Computed values

Measurements on unstrained Nb2SrLi2O7 (I4/mmm) find a = 3.958, c = 18.011 Å (diffraction). PBE gives Ruddlesden–Popper Nb$_2$SrLi$_2$O$_7$ (I4/mmm, No. 139) (+1% axial strain in the [001] direction) an a of 3.972 Å, a lattice parameter c of 18.51 Å, a mass density of 4.542 g/cm^3, a mean nearest-neighbour distance of 2.047 Å, a shortest Li–neighbor distance in the first coordination shell of 2.081 Å and a longest Li bond length in the first coordination shell of 2.081 Å. PBEsol gives SnTiBa$_2$O$_6$ (P4/mmm, No. 123) (biaxial ε$_∥$ = +1.2%, (001) plane) an a of 4.108 Å, a lattice parameter c of 8.025 Å, a mass density of 6.586 g/cm^3, a mean nearest-neighbour distance of 2.174 Å, a shortest O–neighbor distance in the first coordination shell of 1.935 Å and a longest O bond length in the first coordination shell of 2.077 Å. PBEsol gives SnSi$_2$Ge$_3$ (I$\bar{4}$m2, No. 119) (biaxial ε$_∥$ = +1.5%, (001) plane) an a of 4.105 Å, a lattice parameter c of 16.99 Å, a mass density of 4.557 g/cm^3, a mean nearest-neighbour distance of 2.466 Å, a shortest Si–neighbor distance in the first coordination shell of 2.437 Å and a longest Si bond length in the first coordination shell of 2.447 Å. PBEsol gives TiHfSr$_2$O$_6$ (P4/mmm, No. 123) (-1.2% axial strain in the [001] direction) an a of 5.654 Å, a lattice parameter c of 3.970 Å, a mass density of 6.511 g/cm^3, a mean nearest-neighbour distance of 2.132 Å, a shortest O–neighbor distance in the first coordination shell of 1.946 Å and a longest O bond length in the first coordination shell of 2.051 Å.